Formula  Space group  measured  Theory  V/N [Å³ per atom]
Bi₅Sr₈As  I4̄, No. 82  -  r2SCAN+rVV10  36
In₂TeS₄  I4/m, No. 87  -  r2SCAN+rVV10  26
SnFeSbO₆  P3̄1c, No. 163  -  HSE  11
Hf₁₅SbN₈  Imm2, No. 44  -  r²SCAN  16
Cd₄B₆O₁₃  I4̄3m, No. 217  -  r²SCAN  10
Sn₂Ba₃  R3̄, No. 148  -  r2SCAN+rVV10  44
CrFe3As4  Pm  -  r²SCAN  15
AlInAg₂Se₄  I4̄, No. 82  -  HSEsol  26
Ti₁₆MgSr₇Ba₈O₄₈  I4/mmm, No. 139  -  r2SCANh  12
Ta₂O₅  Pmmn, No. 59  Ta2O5 (Pmmm): volume = 12.73 Å³/atom (diffraction)  HSE  14
Ti₄HfN₄  C2/m, No. 12  -  r²SCAN  11
Zr₃La₂O₉  C2/m, No. 12  -  r2SCAN+rVV10  15
InY₄N₃  P6₃/mmc, No. 194  -  r²SCAN  18
Ga₃RuLa  I4mm, No. 107  -  r2SCAN+rVV10  20
SnSe₁₅O₃₂  Cm, No. 8  -  HSE06+D3  14
Hf₃CuN₂  P6₃/mmc, No. 194  -  r²SCAN  14
NbBa₂O₄  I4/mmm, No. 139  -  r²SCAN  16
Sn₂Cu₁₇  R3̄m, No. 166  -  r²SCAN  13
PbLa2O2  I4/mmm  -  r²SCAN  24
Zn₂Cd₃TeSe₄  C2, No. 5  -  r²SCAN  27
Ni₃YGe₂  C2/m, No. 12  -  r²SCAN  15
RhHg₇Ag₁₆Ge₈O₃₂  P1, No. 1  -  r²SCAN  15
Be₁₅Ge₁₆AsP₃₂  P4̄, No. 81  -  r²SCAN  18
TaFeMn₂O₆  R3, No. 146  -  r2SCAN+U  11
ZnBa₂S₃  Pnma, No. 62  volume = 26.74 Å³/atom (diffraction)  r²SCAN  27
Mg₁₅AgSi₁₆O₄₈  Cmm2, No. 35  -  HSEsol  8
AlGa₁₄CuO₂₄  P1, No. 1  -  r²SCAN  10
Hf2TiN3  I4/mmm  -  GGA-PBEsol  11
AlNb₃C  Pm3̄m, No. 221  -  r²SCAN  16
VTe₂I₂  C2/m, No. 12  -  r2SCAN+D4  33
MnMoHf  Imma, No. 74  -  r²SCAN  16
Mo₁₁RuHf₆O₄₈  Cm, No. 8  -  r2SCAN+rVV10  15